Computed values

| Crystal | Symmetry | System | Functional | Remark | Result | experiment |
|---|---|---|---|---|---|---|
| ordered MgS₀.₂₅Se₀.₇₅ | Pmmm | - | DFT (PBEsol) | - | lowest zone-centre optic mode frequency (negative when imaginary) 79.59 1/cm | - |
| BaIrNiCu | R3m | - | r2SCAN meta-GGA | - | in-plane ρλ product 16.76 10⁻¹⁶ Ω m²; ρ0 × λ (∥ c) 122.7 10⁻¹⁶ Ω m² | - |
| Se1 Te2 | R3m | +2.4% (0001) biaxial strain, out-of-plane dimension fixed | r2SCAN+D3(BJ) | - | mean NN distance 2.917 Å; shortest Te–neighbor distance in the first coordination shell 2.863 Å; largest Te–ligand distance in the first coordination shell 3.025 Å | - |
| Ca1 Ni1 O6 Ru1 | P312 | - | HSE06 hybrid DFT | - | volume per atom 11.9 Å^3/atom | - |
| B2 Ba1 Ir3 | P6/mmm | - | DFT (PBEsol) | - | formation energy -0.39 eV/atom | - |
| Ba1 Pt1 Sn3 | I4mm | in the BaPtGe₃ lattice | r2SCAN meta-GGA | - | mean density of states in a window of roughly ±0.2 eV centred on EF 0.267 states/eV per atom; free-carrier plasma energy averaged over all directions 4.804 eV; intraband plasma frequency ωp (E ∥ ab) 5.054 eV; ħω_p,c 4.258 eV; ⟨ρλ⟩ (orientational average) 18.43 10⁻¹⁶ Ω m²; in-plane ρλ product 17.13 10⁻¹⁶ Ω m² | - |
| Bi1 F4 Na1 | P4/mmm | - | AM05 | - | volume per atom 14.6 Å^3/atom | - |
| Cd1 Cu2 Pb1 S1 Te3 | Cm | in the Cu₂CdGeSTe₃ lattice | HSE06 hybrid DFT | doubtful | theoretical Eg (direct) 0.380 eV | - |
| N3 W2 Zr1 | R32 | in the TiW₂N₃ lattice | OFR2 | - | mean density of states in a window of roughly ±0.4 eV centred on EF 0.320 states/eV per atom | - |
| L21 ZrCu₂In | - | under 2 GPa | DFT-LDA | - | volume per atom 15.2 Å^3/atom | ZrCu2In (Fm-3m) at ambient pressure: volume = 16.15 Å³/atom (diffraction) |
| Cd1 N2 Si1 | I-42d | under 2 GPa | PET-OMAD-S+D3(BJ) (machine-learned potential) | without LO-TO splitting | ω_max(Γ) 911 1/cm | - |
| Co2 Fe3 Pt1 | Cmmm | - | MACE-MPA-0 (machine-learned potential) | doubtful: it relaxed to a cell whose proportions differ from the given one's by over 8%; without LO-TO splitting | ω_max(Γ) 231 1/cm | - |